First-principles data

crystal; symmetry; expt.; theory; result
alpha-NiS; -; band gap = 0.15 eV (hexagonal NiAs-type, low-temperature phase, single crystal, optical reflectivity); HSE06; theoretical VBM–CBM gap 2.16 eV
Hf7ZrO16; P1, triclinic; -; r2SCAN+rVV10; "calculated density 9.98 g/cm3; energy above the convex hull of competing phases 14 meV per atom; cohesive energy per atom 7.94 eV/atom"